Experiment gives unstrained NiMoO4 (P2/c) a highest zone-centre phonon of 852 cm⁻¹ (polycrystal, 295 K, Raman spectroscopy). With DFT-HSE06, we obtain for wolframite-type NiMoO4 (ε_[100] = -2.4%, uniaxial) (remark: not the ground state; without LO-TO splitting) a highest Γ-point phonon frequency of 907 cm-1.

Calculations on AgGaSe2 (P-4m2) with optB88-vdW (remark: doubtful: it includes the strain energy of another functional's geometry) yield an E − E(I-42d) of 31.33 meV/atom.